{"compound": "hcp Sc", "space_group": "P63/mmc", "method": "SCAN", "volume [Å³ per atom]": 24.9, "measured": "volume 25.00 Å³/atom (diffraction)"}
{"compound": "HfWTi₂O₈ (hafnium tungsten titanium oxide)", "space_group": "#25", "system": "+0.75% isotropic strain within the (001) plane", "method": "PET-MAD-S 1.6 (machine-learned potential)", "remark": "doubtful: it relaxed to a cell whose proportions differ from the given one's by over 8%", "volume [Å³ per atom]": 17.2}